Within r²SCAN, ordered Ta0.5Nb0.5AsP (space group P1, no. 1) is found to have a Γ-point frequency of the computational cell's topmost phonon branch of 375.5 cm⁻¹ and a mixing energy relative to TaNbAs4 and TaNbP4 in the Cm structure of 20.00 meV per atom.
Within PBEsol, MgBiO3 (space group R-3, no. 148) (remark: doubtful) is found to have a mean clamped-ion dielectric constant of 7.475 and a directionally averaged long-wavelength refractive index of 2.734.
ordered In0.25Ga0.5Al0.25As (space group I-4, no. 82) was studied in LDA, where its formation energy equals -0.32 eV/atom.
Within MS0, Cs4KCuO2Te (space group P4/mmm, no. 123) (in the unit cell of Cs4KCuO2Se) is found to have a calculated minimum direct band gap of 1.372 eV.
wolframite InTaO4 was studied in HSE06, where its calculated E_gap equals 5.26 eV.
Within SCAN+rVV10, RbKMgH4 (space group I4mm, no. 107) (remark: doubtful) is found to have a hole effective mass mh* harmonically averaged over directions of 1.513 m0.
KTaP2 (space group I-42d, no. 122) was studied in PBEsol (remark: doubtful), where its mean clamped-ion dielectric constant equals 13.39 and its directionally averaged long-wavelength refractive index equals 3.660.
1T-HfSe2 (+1.5% [1-100]/[0001] shear strain) was studied in PBE0, where its calculated minimum direct band gap equals 2.900 eV. In the lab, unstrained HfSe2 (1T, P-3m1) shows a smallest direct gap of 2.02 eV (reflectivity).
Within r²SCAN, ordered Al0.5Ga0.5P0.75As0.25 (space group P3m1, no. 156) is found to have a lattice constant a of 3.888 Å, a unit cell dimension c of 12.82 Å, a density of 3.574 g/cc and an average nearest-neighbour interatomic distance of 2.380 Å.
ordered Hg0.25Mg0.75S0.5Te0.5 (space group R3m, no. 160) was studied in HSE06, where its formation energy equals -1.03 eV/atom.
MgFePt2 (space group P4/mmm, no. 123) (under biaxial strain of +1% in the (001) plane, other dimensions fixed) was studied in r²SCAN+SOC, where its DOS within ~0.2 eV of EF equals 0.531 states/eV per atom, its largest local magnetic moment (spin contribution) equals 3.372 μ_B and its max. abs. orbital moment on a single atom equals 0.059 μ_B.
ordered Hf0.5Ti2.5In (space group Cmmm, no. 65) was studied in r²SCAN (remark: doubtful: the average over energy may be far from the value at the Fermi level itself, and can even change the other way), where its DOS within ~0.4 eV of EF equals 0.993 states/eV per atom.